ZrCu$_{2}$Zn$_{3}$P$_{4}$ (zirconium copper zinc phosphide) (No. 10) by r2SCAN meta-GGA => bulk modulus B$_{0}$ 90 GPa
YBO$_{3}$ (yttrium orthoborate) (No. 19) by r2SCAN meta-GGA => bulk modulus B$_{0}$ 156 GPa [measured: YBO3 (monoclinic pseudo-vaterite, C2/c): bulk modulus = 164 GPa (high-pressure powder XRD)]
Ba$_{2}$NiF$_{6}$ (barium nickel fluoride) (No. 139) by r²SCAN+U => bulk modulus B$_{0}$ 69 GPa
Mn$_{3}$Al$_{8}$O$_{18}$ (manganese aluminum oxide) (No. 2) by r²SCAN+U => bulk modulus B$_{0}$ 227 GPa
Sr2GeAs2 (P21/c) by r²SCAN+rVV10 => bulk modulus B$_{0}$ 44 GPa
intermetallic Yb$_{3}$Mg$_{2}$Ga (No. 164) by r2SCAN meta-GGA => bulk modulus B$_{0}$ 37 GPa
VCr$_{2}$Si$_{6}$ (vanadium chromium silicide) (No. 139) by r2SCAN meta-GGA => bulk modulus B$_{0}$ 205 GPa
intermetallic RhGa$_{3}$ (No. 63) by GGA-PBE => bulk modulus B$_{0}$ 99 GPa
intermetallic Np$_{2}$Ti (No. 191) by r2SCAN meta-GGA => bulk modulus B$_{0}$ 64 GPa
rhombohedral holmium oxide fluoride by r²SCAN+rVV10 => bulk modulus B$_{0}$ 163 GPa
BaPdPtSb2 (I4/mmm) by r2SCAN meta-GGA => bulk modulus B$_{0}$ 84 GPa
intermetallic ScW$_{2}$Rh (No. 99) by r2SCAN meta-GGA => bulk modulus B$_{0}$ 191 GPa
Na$_{2}$TiTeO$_{6}$ (No. 146) by r²SCAN+rVV10 => bulk modulus B$_{0}$ 93 GPa
TiCoH (Pmma) by r2SCAN meta-GGA => bulk modulus B$_{0}$ 167 GPa
Ca2PbO4 (Pbam) by r2SCAN meta-GGA => bulk modulus B$_{0}$ 118 GPa
NbO (niobium(II) oxide) (No. 221) by r2SCAN meta-GGA => bulk modulus B$_{0}$ 260 GPa
Be$_{3}$B$_{2}$O$_{6}$ (No. 5) by r2SCAN meta-GGA => bulk modulus B$_{0}$ 223 GPa
CrVN$_{2}$ (chromium vanadium nitride) (No. 187) by GGA-PBE => bulk modulus B$_{0}$ 343 GPa
UW$_{2}$B$_{6}$ (uranium tungsten boride) (No. 166) by r2SCAN meta-GGA => bulk modulus B$_{0}$ 286 GPa
intermetallic Au$_{3}$Zn (No. 139) by r2SCAN meta-GGA => bulk modulus B$_{0}$ 147 GPa
C$_{2}$F (dicarbon monofluoride) (No. 164) by r²SCAN+rVV10 => bulk modulus B$_{0}$ 130 GPa
intermetallic ZrWFe (No. 63) by GGA-PBE => bulk modulus B$_{0}$ 183 GPa
γ-Be$_{2}$(BO$_{3}$)F by GGA-PBE => bulk modulus B$_{0}$ 122 GPa
ZrNiAl-type LaPtSn by r2SCAN meta-GGA => bulk modulus B$_{0}$ 101 GPa
TiNb$_{2}$O$_{3}$ (titanium niobium oxide) (No. 123) by r²SCAN+U => bulk modulus B$_{0}$ 249 GPa
Ir$_{2}$SbAsTe$_{2}$ (No. 7) by r2SCAN meta-GGA => bulk modulus B$_{0}$ 140 GPa
Rh2Pt3In6 (P4/mmm) by GGA-PBE => bulk modulus B$_{0}$ 123 GPa
Ca$_{3}$Ga$_{2}$N$_{4}$ (calcium gallium nitride) (No. 15) by r2SCAN meta-GGA => bulk modulus B$_{0}$ 117 GPa
RhSb (Pnma), no spin by r2SCAN meta-GGA => bulk modulus B$_{0}$ 147 GPa
Pt4Al (I4/m) by GGA-PBE => bulk modulus B$_{0}$ 223 GPa
AlTaO$_{4}$ (aluminum orthotantalate) (No. 12) by r2SCAN meta-GGA => bulk modulus B$_{0}$ 202 GPa
Ni$_{2}$P (dinickel phosphide) (No. 189) by r2SCAN meta-GGA => bulk modulus B$_{0}$ 209 GPa